Simulation summary

## AlMnBi2O6 (R3)
LAK results
remark: doubtful: it includes the strain energy of another functional's geometry
formation energy per atom: -1.98 eV/atom

## Na2Cu4S3 (C2/m), -1.2% biaxial strain in the (010) plane
DFT (r2SCAN) results
a-axis length: 15.78 Å
lattice parameter b: 3.824 Å
unit-cell parameter c: 10.07 Å
crystal density: 4.551 g/cm^3
average nearest-neighbor distance: 2.391 Å
minimum distance from Cu to its nearest neighbors: 2.248 Å
expt.: Na2Cu4S3 (C2/m): a = 15.63, b = 3.86, c = 10.33 Å (diffraction, on the paper's own axes); unstrained Na2Cu4S3 (Ag4K2S3 type, C2/m): density 4.45 g/cm³ (single crystal, directly measured density)

## iron diboride (Pnma), +2% biaxial strain in the (010) plane, other dimensions held
PET-OMat-S+D3(BJ) (machine-learned potential) results
energy difference ΔE with respect to the unstrained lattice: 12.86 meV atom⁻¹
half-trace of the in-plane stress tensor (compression negative): 13.93 GPa

## ReMoWS6, sheet, -2.4% uniaxial strain in its plane, at right angles to a shortest lattice vector
DFT (r2SCAN) results
workfunction: 4.08 eV

## Hf2GeSn (R3m)
DFT (PBEsol) results
lowest zone-centre optic mode frequency (negative when imaginary): 95.71 cm^-1

## Al5GaP3As3 (P3m1), -2% biaxial strain in the (0001) plane
DFT (r2SCAN) results
effective mass of electrons: 0.32 m0

## GaIn3P4 (P-43m), -2% uniaxial strain along [110]
MACE-MPA-0+D3(BJ) (machine-learned potential) results
energy difference ΔE with respect to the unstrained lattice: 2.833 meV atom⁻¹
uniaxial stress (tension positive): -1.875 GPa

## Tl2ClI (Amm2), -2.4% biaxial strain in the (001) plane
rev-vdW-DF2 results
distance from I to its farthest first-shell neighbor: 3.769 Å
out-of-plane strain normal to (001): 1.013 %

## ZrSiO4 (P63mc), +3% biaxial strain in the (0001) plane
DFT (PBEsol) results
energy difference ΔE with respect to the unstrained lattice: 16.25 meV atom⁻¹
half-trace of the in-plane stress tensor (compression negative): 3.857 GPa

## W3MoO12 (P4), -1% biaxial strain in the (001) plane
DFT (PBEsol) results
average volume per atom: 13.3 Å^3/atom

## RuNiCo (Imm2)
DFT (PBEsol) results
DOS within ~0.2 eV of EF: 1.249 states/eV per atom
avg. Fermi velocity vF: 2.501 10⁵ m/s

## 6H-zinc sulphide, +1.6% biaxial strain in the (0001) plane
DFT (PBEsol) results
average volume per atom: 19.7 Å^3/atom
expt.: unstrained ZnS (10-layer polytype, P63mc): volume 19.76 Å³/atom (diffraction)